Calculated properties

DFT-PBEsol predicts that strontium iron vanadium oxide (Sr2FeVO6) in P4/mmm (at 16 GPa) has a V/N of 10.2 A^3/atom.
DFT-PBE gives ScPb2TaO6 in Amm2 (+3% biaxial strain in the (100) plane) a directionally averaged hole effective mass (harmonic mean) of 0.661 m_0, an energy relative to the unstrained structure of 9.394 meV atom⁻¹ and a mean in-plane normal stress in the tension-positive convention of 3.363 GPa.
PBE0 predicts that aluminum nitride (AlN) in F-43m has a computed Eg of 5.29 eV. Measurements on it find a band gap of 5.34 eV (zincblende).
DFT-PBE gives TaCu in P4/mmm a V/N of 15.2 A^3/atom.
DFT-PBE predicts that barium strontium titanium oxide (Ba2SrTi3O9) in Pm (under biaxial strain of +0.8% in the (001) plane) has a computed minimum direct energy gap of 2.689 eV.
CHGNet 0.3.0 (machine-learned potential) predicts that NiPdGeSi in Pmn21 (under biaxial strain of +0.8% in the (001) plane) has a V/N of 14.4 A^3/atom.
DFT-PBEsol predicts that barium aluminum zirconium oxide (Ba3Al2ZrO8) in Cm has an avg. NN distance at the Zr site (5 neighbors) of 2.251 Å.
GLLB-SC predicts that GaB3N2P2 in P3m1 has an electron effective mass m* of 0.05 m_0.
DFT-PBEsol gives huanzalaite (WMgO4) (+1.6% biaxial strain in (100), no Poisson relaxation) a minimum optical phonon frequency ω_min at the Γ point (imaginary modes negative) of 93.39 cm-1, a ⟨ε∞⟩ of 4.399 and a zero-frequency electronic refractive index (directional average) of 2.098. In experiments on unstrained WMgO4 (P2/c), the refractive index is 1.988 (at 633 nm, least principal value, prism coupler).
DFT-PBE predicts that ordered Zr0.5Ti0.5Si in Pmmm has a V/N of 16.4 A^3/atom.
PET-OMat-S (machine-learned potential) gives tantalum vanadium carbide (Ta2VC3) in Immm (+1.5% biaxial strain in (100), no Poisson relaxation) an energy relative to the unstrained structure of 10.19 meV atom⁻¹ and a mean in-plane normal stress in the tension-positive convention of 9.856 GPa.
DFT-PBE gives manganese aluminum carbide (Mn3AlC) in Pm-3m (in the ferromagnetic phase) a density of electronic states g(E) within roughly 0.4 eV on either side of the Fermi level of 0.844 states/eV per atom, a spin polarization around the Fermi energy of -30.60 % and a max. atomic spin moment ms of 1.322 μB. Experiment gives Mn3AlC (perovskite type, Pm-3m) an ordered moment of 1.25 μB (for Mn).
DFT-PBEsol predicts that omeiite (OsAs2) (under biaxial strain of +1% in the (010) plane) has a V/N of 17.1 A^3/atom. Measurements on unstrained OsAs2 (Pnnm) find a volume of 16.82 Å³/atom (diffraction).
DFT-PBEsol predicts that calcium aluminum zirconium oxide (CaAl2ZrO6) in R32 (remark: doubtful) has an electron effective mass m* of 1.39 m_0.
DFT-PBEsol predicts that Al3GaO6 in R-3 (+2% biaxial strain in the (0001) plane) has a perpendicular strain ε⊥ along the (0001) normal of -1.117 %.
MACE-MPA-0 (machine-learned potential) gives lead calcium titanium oxide (PbCaTi2O6) in P4/mmm a V/N of 12.2 A^3/atom.